Q: What does r²SCAN+rVV10 give for MgSb₂Sn₂ (space group C2) (no spin)?
A: The average volume per atom is 34.4 Å³/atom.

Q: What does r²SCAN give for CNiSr (space group P4₂/mmc)?
A: The average volume per atom is 17.8 Å³/atom.

Task: estimate the r²SCAN+rVV10 result for Au₂CmBr₅ (space group P1̄).
Answer: average volume per atom 28.8 Å³/atom

Task: estimate the r²SCAN result for La2Co2In (space group Cmmm).
Answer: average volume per atom 24.0 Å³/atom

Task: estimate the r²SCAN result for CrIr₂MoO₁₀ (space group P1).
Answer: average volume per atom 10.7 Å³/atom

Q: What does r²SCAN give for MoO₆YZn₂ (space group Pca2₁)?
A: The average volume per atom is 12.3 Å³/atom.

Task: estimate the r²SCAN+U result for Na₃Ni₂O₆Ru (space group Fddd).
Answer: average volume per atom 10.4 Å³/atom

Task: estimate the r²SCAN+rVV10 result for ZrVSbO7 (space group P21/m).
Answer: average volume per atom 14.6 Å³/atom

Q: What does r²SCAN+rVV10 give for GeIrF8 (space group Cc)?
A: The average volume per atom is 12.0 Å³/atom.

Experiment gives FeO2Rb (Pbca) a volume of 16.86 Å³/atom (298 K, diffraction).
Task: estimate the r²SCAN+U result for orthorhombic FeO₂Rb.
Answer: average volume per atom 16.8 Å³/atom

Task: estimate the r²SCAN result for PdV2S4 (space group C2/m).
Answer: average volume per atom 16.6 Å³/atom

Task: estimate the r²SCAN result for FeGaGe (space group Fddd).
Answer: average volume per atom 14.6 Å³/atom

Task: estimate the r²SCAN+U result for MnB4O7 (space group Pmn21).
Answer: average volume per atom 8.1 Å³/atom

Q: What does r²SCAN give for Ca₂CuIn (space group P2₁/m)?
A: The average volume per atom is 26.6 Å³/atom.

Task: estimate the r²SCAN result for MgSi (space group Cmcm) (no spin).
Answer: average volume per atom 21.3 Å³/atom

Q: What does r²SCAN+rVV10 give for Pd5Te4 (space group C2/m)?
A: The average volume per atom is 21.8 Å³/atom.